DFT results

Within r2SCAN+U, Th3UO8 [R-3m] (remark: the magnetic order is undecided) is found to have a net magnetic moment of 0.2 μB per atom.
Within r2SCAN meta-GGA, TlSb2O6 [P-31m, #162] is found to have a formation energy of -1.3 eV per atom.
K2MnTiBr6 [Pmc21] was studied in r2SCAN+U+rVV10, where its volume equals 30 Å³ per atom.
Sn2Pt3Mg3Y [Amm2, #38] was studied in GGA-PBE, where its calculated band gap equals 0.0 eV.
Within HSE06 hybrid DFT, Re3S2Br5 [R3, #146] is found to have a calculated least direct gap of 2.79 eV.
Experiment gives GaPO4 (P3121) a volume of 12.74 Å³/atom (293 K, diffraction). α-GaPO4 [P3121] was studied in HSE06 hybrid DFT, where its volume equals 13 Å³ per atom.
Within r2SCAN+U, Ni3In2O6 [C2/m] is found to have a largest atomic moment of 1.69 μB, a magnetisation of 0.00 T and a lead of parallel spins over the best other order of -43 meV per magnetic atom.
Within r2SCAN+U, Sn2Rb2O3 [R-3m, #166] is found to have a net magnetic moment of 0.0 μB per atom.
Within HSE06 hybrid DFT, CsAsTeO6 [P312, #149] is found to have a calculated band gap of 4.9 eV.
WCuCsS4 [I-4, #82] was studied in HSE06 hybrid DFT, where its calculated least direct gap equals 2.96 eV.
Within r2SCAN meta-GGA, MnLi3Sb2 [I-42d, #122] is found to have a density of 3.93 g/cm³, an energy above competing phases of 57 meV/atom, a cohesive energy of 2.70 eV/atom and a states at Fermi level of 0.24 per eV per atom.
Within GGA-PBE, Ga7ZnZr2 [Imm2, #44] (no spin) is found to have a density of 6.80 g/cm³, a cohesive energy of 3.55 eV/atom and a states at Fermi level of 0.31 per eV per atom.